Simulation summary

AgIn2Te3I in Cm by HSE06 => theoretical energy band gap 1.27 eV
vacancy-ordered double perovskite rubidium hexachlorozirconate in Fm-3m, No. 225 by HSE06 => theoretical energy band gap 4.84 eV
beta-KBiSe2 by DD-r2SCANH with spin-orbit coupling => theoretical energy band gap 1.41 eV; vs lab value: band gap = 1.09 eV (powder, diffuse reflectance)
TlLaSe2 in R-3m, No. 166 by DD-r2SCANH with spin-orbit coupling => theoretical energy band gap 2.44 eV